Computed values

DFT (PBE) run on Pt4Ni2CuAgAl8 (Imm2) finished: average volume per atom = 14.1 A^3/atom
DFT (PBEsol) run on PbSnSSe (R3m), at 1 gigapascals finished: average volume per atom = 25.5 A^3/atom
PET-OMat-S (machine-learned potential) run on Cu3Au-type Nb3Si finished: average volume per atom = 17.1 A^3/atom [experimental value: volume = 18.79 Å³/atom (diffraction)]
PBE+D3(BJ) run on HfVS4 (P-3m1) finished: average volume per atom = 18.9 A^3/atom
MACE-MPA-0 (machine-learned potential) run on MnCo (Pm-3m) finished: average volume per atom = 11.9 A^3/atom
SevenNet-l3i5 (machine-learned potential) run on Na3PaF8 (I4/mmm), uniaxially strained by +1.2% along [001] finished: average volume per atom = 14.1 A^3/atom [experimental value: unstrained Na3PaF8 (I4/mmm): volume = 13.38 Å³/atom (100 K, diffraction)]
LAK run on YLuO3 (P3m1) finished: average volume per atom = 13.5 A^3/atom
PBE+D3 run on ordered Hg0.5Zn0.5Te (P-4m2) finished: average volume per atom = 31.7 A^3/atom
CHGNet 0.3.0 (machine-learned potential) run on rutile HfO2, uniaxially strained by -2% along [100] finished: average volume per atom = 12.7 A^3/atom [experimental value: unstrained HfO2 (P21/c): volume = 11.53 Å³/atom (diffraction)]
PW91 run on K2TaNbO6 (R3m), +4.5% biaxial strain in the (0001) plane finished: average volume per atom = 14.2 A^3/atom
PET-OMAD-S (machine-learned potential) run on NaLiTaNbO6 (R3), under biaxial strain of +1.5% in the (11-20) plane finished: average volume per atom = 11.6 A^3/atom
DFT (PBE) run on BaPbTeSe (R3m), +1% uniaxial strain along [0001] finished: average volume per atom = 36.7 A^3/atom